{"formula": "Li2CuCl3", "sg": "I4/mmm", "xc": "r2SCAN", "cell volume per atom [A^3/atom]": 16.5}
{"formula": "Fe3S4", "sg": "R-3m", "xc": "r2SCAN+rVV10", "remark": "doubtful", "cell volume per atom [A^3/atom]": 15.2, "experimental value": "volume 17.13 Å³/atom (diffraction)"}